r2SCAN predicts that Ga2Al3As4Sb (R3m) has a volume of 24 Å³/atom.
r2SCAN predicts that BeAg2TiSe4 (I-4) (at 3 GPa) has a volume of 22 Å³/atom.
PBEsol predicts that Mg4S2SeTe (Amm2) (remark: without LO-TO splitting) has a highest zone-center phonon frequency of 332 cm-1.
HSE06 predicts that Nb6TeSe (Pm-3) has a volume of 17 Å³/atom.
GW (G0W0@r²SCAN) gives chalcopyrite ZnSnN2 (I-42d) (at 5 GPa) a calculated smallest direct gap of 1.066 eV.
optB88-vdW gives AuAlSeS (Pma2) a volume of 25 Å³/atom.
r2SCAN gives Ca2WS5 (C2) a formation energy of -1.4 eV/atom.
MACE-MPA-0 (machine-learned potential) gives Fe2Co4AlGaC2 (I4/mmm) a shear modulus (Hill average) of 100.3 GPa, a Young's modulus (Hill average) of 258.6 GPa, a highest zone-centre vibration of the computed cell of 610.7 cm⁻¹, a Poisson's ratio (Hill average) of 0.289, a longitudinal speed of sound in a polycrystal of 6.754 km/s and a transverse speed of sound in a polycrystal of 3.682 km/s.
r2SCAN gives CuSeO3 (P21/m) (on the lattice of AgSeO3) a net magnetic moment of 0.2 μB/atom. When unstrained CuSeO3 (Pnma) is measured, the saturation moment per atom is 0.14 μB (powder, magnetometry).
LDA predicts that Hf2ZrSnSe8 (P3m1) (+3.6% shear strain between [11-20] and [0001]) has a calculated smallest direct gap of 0.894 eV.
HSE06 gives Zr3VCN (Imm2) a volume of 15 Å³/atom.
PBEsol predicts that Mn2FeSn (F-43m) (remark: doubtful; without LO-TO splitting) has a highest zone-center phonon frequency of 266 cm-1.
r2SCAN predicts that CdGeP2 chalcopyrite (-2% biaxial strain in the (110) plane) has a volume of 22 Å³/atom. Experiment gives unstrained CdGeP2 (I-42d) a volume of 22.15 Å³/atom (diffraction).
PBEsol+D3(BJ) gives CaBe2PAs (I4mm) a calculated band gap of 0.4 eV.
r2SCAN predicts that Hg4ZnS3Se2 (R3m) (on the lattice of Cd4ZnS3Se2) (remark: without LO-TO splitting) has a highest zone-center phonon frequency of 319 cm-1.
LDA gives SrCaAg2Au2Si4 (C222) a density of states within about 0.2 eV of the Fermi level of 0.278 states/eV per atom.
HSE06+BSE gives RbHgInF6 (P312) a binding energy of the lowest direct exciton of 2.053 eV, an energy of the lowest bright exciton of 2.960 eV and a refractive index at 589 nm with excitons of 1.583.
PBEsol gives Hf3TiGa4Sb4 (I4mm) a density of states within about 0.4 eV of the Fermi level of 0.718 states/eV per atom, a shear modulus (Hill average) of 45.61 GPa, a Young's modulus (Hill average) of 118.7 GPa, a highest zone-centre vibration of the computed cell of 219.8 cm⁻¹, an energy of mixing from TiGaSb and HfGaSb in the P4/nmm structure of 7.691 meV/atom and a Poisson's ratio (Hill average) of 0.301.
LDA predicts that Zn2HgAsI3 (Pm) (+2.4% biaxial strain in the (010) plane) has a lowest optical phonon at the zone centre (negative if imaginary) of 25.80 cm⁻¹.
MACE-MPA-0 (machine-learned potential) predicts that Cu2CrO2 (P-3m1) (remark: not the ground state; without LO-TO splitting) has a highest zone-center phonon frequency of 622 cm-1.
PET-OMAD-S (machine-learned potential) predicts that InGa3Al2N6 (P-4m2) has a volume of 12 Å³/atom.
HSE06 predicts that Mg2Cd2Se3S (Imm2) has a mean distance from Se to its 6 nearest neighbours of 2.778 Å.
PBEsol gives Cd4Se3Te (Pmmm) a volume of 23 Å³/atom.
LDA gives ZnP2 (P6_3/mmc) a formation energy of 0.1 eV/atom. Experimentally, ZnP2 (tetragonal, P41212) has a formation enthalpy of -101.7 kJ/mol (298 K).